[r2SCAN] PbZn5 in R32: ΔHf = 0.15 eV/atom
[MGGAC] Zr2In2Ag2Te3Se3 in Pm (remark: doubtful): conduction-band effective mass = 0.94 m₀
[PBEsol+SOC] K3MgCoBiO6 in C2: DOS near EF (about ±0.4 eV) = 0.282 states/eV per atom, maximum spin magnetic moment on a single atom = 2.579 Bohr magnetons, largest single-atom μ_orb (magnitude) = 0.254 Bohr magnetons
[PET-OMat-S (machine-learned potential)] Zr2TiCu in P4/mmm: ΔHf = -0.09 eV/atom
[r²SCAN+SOC] GaIn3As3Sb in R3m: ΔHf = -0.35 eV/atom
[PBEsol] TaBiO4 in Cmc21 (remark: without LO-TO splitting): maximum zone-center phonon frequency (no LO-TO splitting) = 892 cm-1
[PET-MAD-S 1.6 (machine-learned potential)] MgTiAuLi in F-43m: longitudinal wave velocity of the polycrystalline aggregate = 4.424 km s⁻¹, isotropic aggregate VS = 2.389 km s⁻¹, Debye temperature ΘD from the average sound velocity = 311.7 K
[PBEsol] Sn2Cs2O3 in R-3m: conduction-band effective mass = 0.27 m₀
[PET-OMat-S (machine-learned potential)] Ta7Ni in P4/mmm, constrained to the TiTa7 lattice: softest optical mode frequency at q = 0 (negative if unstable) = 89.39 cm-1
[PBEsol] B20 PtAl in P213, +0.8% biaxial strain in the (111) plane: theoretical band gap Eg = 0.00 eV [experiment: unstrained PtAl (cubic chiral B20 (FeSi type), P213): band gap = 0 eV (metallic, no gap)]
[r2SCAN] AlGa3N3As in Pm, biaxially strained by +1.2% in the (001) plane: distance from As to its farthest first-shell neighbor = 2.357 angstrom, out-of-plane strain ε⊥ for the (001) orientation = -0.826 %
[WC] InCuSn in F-43m: average volume per atom = 21.1 Å³ per atom
[rigid-ion Morse (force field)] rock-salt CaO in Fm-3m, -1.6% strain applied along the [110] axis: average volume per atom = 13.5 Å³ per atom [experiment: unstrained CaO (Fm-3m): volume = 13.92 Å³/atom (300 K, diffraction)]
[PET-OMAD-S (machine-learned potential)] Ta2Si in I4/mcm, biaxially strained by -1.2% in the (110) plane: average volume per atom = 15.6 Å³ per atom
[non-SCC DFTB (tight binding)] alpha-cristobalite SiO2, biaxially strained by -0.5% in the (001) plane: average volume per atom = 13.4 Å³ per atom [experiment: unstrained SiO2 (P41212): volume = 14.27 Å³/atom (296 K, diffraction)]
[HSEsol] HgSnCs2Cl6 in R-3 (remark: doubtful): conduction-band effective mass = 0.25 m₀